We ran HSE06+D3(BJ) on WMo3SSe7 (space group P3m1) and found that its calculated bandgap is 1.00 eV. When NiGa (space group Cmcm) is calculated with DFT-r2SCAN, the frequency of the lowest Γ-point optical mode (negative values denote imaginary frequencies) is 68.47 cm-1. When ZrSn3S5Se3 (space group R3m) is calculated with MACE-MPA-0 (machine-learned potential), the elastic constant C44 is 17.54 GPa, the ν_VRH is 0.239, the aggregate compressional wave velocity VP is 3.562 km/s, the vt (polycrystal) is 2.085 km/s and the Debye temperature from elastic constants is 234.0 K. As measured, unstrained Pd (Fm-3m) has a volume of 14.71 Å³/atom (diffraction). When fcc Pd (+1.6% uniaxial strain along [111]) is calculated with r2SCAN-L, the atomic volume is 15.4 A^3/atom.